When HfNi₁₂Sb₂Zr (I4/mmm, tetragonal) is calculated with SevenNet-l3i5 (machine-learned potential), the mean atomic volume is 12.9 Å³ per atom.
We ran PET-OMat-S+D3(BJ) (machine-learned potential) on Ba₂O₆PrSb (R3̄, rhombohedral) and found that its mean atomic volume is 16.1 Å³ per atom.
When Cu₂HgSSe₃Si (Cm, monoclinic) is calculated with DFT (PBEsol), the mean atomic volume is 21.2 Å³ per atom.
Experiment gives RhGa (Pm-3m) a volume of 13.55 Å³/atom (diffraction). When B2 RhGa (Pm-3m) is calculated with r2SCAN meta-GGA, the mean atomic volume is 13.6 Å³ per atom.
When NbRu₂Ta₃ (Amm2, orthorhombic) is calculated with r2SCAN+D3(BJ)-ATM+SOC, the mean atomic volume is 16.4 Å³ per atom.
When CuFeO₆Sb₂ (R3, rhombohedral) is calculated with DFT (PBEsol), the mean atomic volume is 13.2 Å³ per atom.
When Ag₂AlInLa (P4/mmm, tetragonal) is calculated with DFT (PBEsol), the mean atomic volume is 22.3 Å³ per atom.
When BaAuFeF6 (C2) is calculated with DFT (PBEsol) (remark: doubtful: two programs disagree under PBEsol), the mean atomic volume is 17.1 Å³ per atom.
When Sr2Ca4SeTe5 (C2/m) is calculated with PET-MAD-S 1.6+D3(BJ) (machine-learned potential), the mean atomic volume is 32.3 Å³ per atom.
We ran DFT (PBEsol) on As₈Ca₄CuMn₅Ni₂ (Fmm2, orthorhombic) and found that its mean atomic volume is 17.2 Å³ per atom.
When InAlPSb (Cc) is calculated with DFT (PBEsol), the mean atomic volume is 26.8 Å³ per atom.
When D019 Co3Pt (P63/mmc) is calculated with EAM (force field), the mean atomic volume is 11.7 Å³ per atom.